Simulation summary

ordered GaP$_{0.5}$Sb$_{0.5}$ (space group P3m1) / PBEsol / average volume per atom 24.1 Å^3/atom
21R-silicon carbide, (0001) biaxial strain, ε = -1% / PET-MAD-S 1.6 (machine-learned potential) / average volume per atom 10.2 Å^3/atom; vs experimental value: unstrained SiC (P3m1): volume = 10.33 Å³/atom (diffraction)
V$_{4}$Ni$_{4}$PbSi$_{3}$ (space group P$\bar{4}$3m) / MACE-MPA-0 (machine-learned potential) / average volume per atom 14.8 Å^3/atom
Pt3Ag5 (space group Pm) / PBEsol / average volume per atom 15.9 Å^3/atom
HfPtSe$_{4}$ (space group C2/m), (100) biaxial strain, ε = -2.4% / LDA / average volume per atom 21.7 Å^3/atom
PbSnHf2O6 (space group P4/mmm) / PBEsol / average volume per atom 13.8 Å^3/atom
ZnSnO$_{3}$ (zinc metastannate) (space group P2/c) / MACE-MPA-0+D3(BJ) (machine-learned potential) / average volume per atom 11.4 Å^3/atom
In2PAs (space group Pm), Pm order with 44% unlike pairs / PET-OMAD-S (machine-learned potential) / average volume per atom 26.8 Å^3/atom